{"formula": "Nb3Mo3SnGe (niobium molybdenum tin germanide)", "sg": "#146", "xc": "WC", "electronic density of states near the Fermi level (within about 0.4 eV) [states/eV per atom]": 0.487}
{"formula": "MgP4 (magnesium phosphide)", "sg": "#14", "xc": "optB86b-vdW", "calculated max. energy gap near E_F [eV]": 0.544, "calculated ε(lowest unoccupied) − ε(highest occupied) [eV]": 0.544}
{"formula": "SrAuP", "sg": "P213", "xc": "r2SCAN+D4", "V/N [A^3/atom]": 23.9}
{"formula": "Rb3NbSe3Te", "sg": "R3m", "case": "neutral Nb-on-Te antisite, 32-atom cell", "xc": "vdW-DF-cx", "total spin moment m_s of the cell [Bohr magnetons]": 5, "highest spin magnetic moment among all atomic sites [Bohr magnetons]": 2.520}
{"formula": "Ir-Ni-Cu-Au compound IrNi5CuAu", "sg": "#71", "xc": "r2SCAN", "remark": "doubtful", "net magnetic moment μ [Bohr magnetons per atom]": 0.50}
{"formula": "As6Ga7N", "sg": "#119", "case": "Al substituting for Ga (site 2 of 4), 1 in 14", "xc": "M08-SO", "calculated max. energy gap near E_F [eV]": 2.632, "calculated ε(lowest unoccupied) − ε(highest occupied) [eV]": 2.632}
{"formula": "Cs3AuGe4 (cesium gold germanide)", "sg": "#59", "case": "(100) face, 14.2 Å film", "xc": "PBEsol", "valence band maximum below the vacuum level [eV]": 2.67}
{"formula": "Y-Au compound YAu", "case": "(100) film, about 11 Å thick, with Pd for the outermost Au", "xc": "HSE06", "electronic density of states near the Fermi level (within about 0.2 eV) [states/eV per atom]": 0.567}
{"formula": "Rh-Co compound RhCo4", "sg": "#166", "case": "(10-11) face, 4.4 Å film", "xc": "optB88-vdW", "net magnetic moment μ [Bohr magnetons per atom]": 1.56}
{"formula": "α-BeBr2", "case": "Se substituting for Br, 12.5% Se", "xc": "PBEsol+D3", "total spin moment m_s of the cell [Bohr magnetons]": 1, "highest spin magnetic moment among all atomic sites [Bohr magnetons]": 0.341}
{"formula": "Li5NbO5 (lithium niobium oxide)", "sg": "#15", "case": "neutral O vacancy (site 3 of 3), 44-atom cell, from the pure elements", "xc": "vdW-DF-cx", "remark": "doubtful: it includes the strain energy of another functional's geometry", "E_form [eV]": 6.53}
{"formula": "Sr-Ir-In compound SrIrIn2", "sg": "#63", "xc": "PBEsol", "formation energy per atom [eV/atom]": -0.41}
{"formula": "BeCu2SiTe4", "sg": "#121", "xc": "HSE06", "calculated max. energy gap near E_F [eV]": 0.833, "calculated ε(lowest unoccupied) − ε(highest occupied) [eV]": 0.833}
{"formula": "Be3Zn4Te7 (beryllium zinc telluride)", "sg": "#160", "xc": "PET-OMat-S (machine-learned potential)", "formation energy per atom [eV/atom]": -0.40}
{"formula": "Mg-Mn-Sn compound MgMn6Sn6", "sg": "#191", "case": "Si substituting for Sn (site 1 of 3), 16.7% Si", "xc": "HSE06", "remark": "doubtful", "total spin moment m_s of the cell [Bohr magnetons]": 19.41}
{"formula": "CdZn4Se2Te3", "sg": "Cm", "case": "(010) surface, 8.5 Å film", "xc": "r2SCAN+D3(BJ)-ATM+SOC", "remark": "doubtful: it includes the strain energy of another functional's geometry", "specific surface energy [J/m2]": 0.42}
{"formula": "La2Ir4ZnGe3 (lanthanum iridium zinc germanide)", "sg": "#115", "case": "Ga substituting for Zn, 1 in 4", "xc": "r2SCAN", "substitutional energy [eV]": -0.48}
{"formula": "BaGeP2", "sg": "#122", "xc": "OFR2", "hole conductivity effective mass (directional harmonic mean) [m₀]": 0.406}
{"formula": "Au-Cu-Ga compound Au4CuGa", "case": "(010) film, about 11 Å thick ({001} on the underlying tetragonal axes), with Pd for the outermost Au", "xc": "HSE06", "calculated energy band gap [eV]": 0.00}
{"formula": "Tl2Se3 (thallium selenide)", "sg": "#15", "xc": "r2SCAN", "formation energy per atom [eV/atom]": -0.26}
{"formula": "LaVNiP2 (lanthanum vanadium nickel phosphide)", "sg": "#119", "case": "(100) face, 7.6 Å film", "xc": "r2SCAN", "valence band maximum below the vacuum level [eV]": 3.86}
{"formula": "PdTe4", "sg": "P-1", "case": "neutral Pd vacancy, 30-atom cell", "xc": "rVV10", "average outward relaxation of the first-neighbor shell around the defect [Å]": -0.254, "largest displacement of a host atom [Å]": 0.867}
{"formula": "Al6P5As", "sg": "C222", "case": "Ge substituting for Al (next to 4 P), 4.17% Ge", "xc": "MS1", "calculated max. energy gap near E_F [eV]": 1.943, "calculated ε(lowest unoccupied) − ε(highest occupied) [eV]": 0.000}
{"formula": "SnPb3Se4 (tin lead selenide)", "sg": "#12", "xc": "r2SCAN+rVV10", "formation energy per atom [eV/atom]": -0.44}
{"formula": "Pd2Ag7", "sg": "P-31m", "case": "(10-10) surface, 17.0 Å film", "xc": "GAM", "remark": "doubtful: it includes the strain energy of another functional's geometry", "specific surface energy [J/m2]": 0.86}
{"formula": "Y3Ag3Al7Ge", "sg": "Cm", "case": "close pair", "xc": "N12", "remark": "doubtful: it includes the strain energy of another functional's geometry", "pair interaction energy (negative = attractive) [eV]": 0.033}
{"formula": "Ti-Pd compound Ti2Pd3", "sg": "#63", "xc": "SevenNet-0 (machine-learned potential)", "V/N [A^3/atom]": 15.7, "lab value": "volume 15.33 Å³/atom (diffraction)"}
{"formula": "Ga3AlP2Sb2", "sg": "Amm2", "case": "neutral Ga vacancy (site 1 of 2), 32-atom cell", "xc": "HSE06", "calculated ε(lowest unoccupied) − ε(highest occupied) [eV]": 0.000}
{"formula": "Nb-Cr compound NbCr", "sg": "#221", "case": "(110) face, 6.5 Å film", "xc": "rVV10", "specific surface energy [J/m2]": 2.83}
{"formula": "Ru-Co-Cu compound RuCo3Cu", "sg": "#160", "xc": "PET-OMat-S (machine-learned potential)", "G_H [GPa]": 91.94, "Young's modulus (Voigt–Reuss–Hill average) [GPa]": 237.2, "elastic stiffness coefficient c11 [GPa]": 355.6, "elastic stiffness coefficient c12 [GPa]": 136.3, "elastic stiffness coefficient c13 [GPa]": 95.97, "elastic stiffness coefficient c33 [GPa]": 333.2}
{"formula": "AlAs3BGa(010)", "sg": "#8", "case": "7.5 Å film", "xc": "r2SCAN", "valence band maximum below the vacuum level [eV]": 5.30}
{"formula": "Sc-Cu-Ag compound Sc4Cu5Ag", "sg": "#38", "xc": "SG4", "V/N [A^3/atom]": 16.1}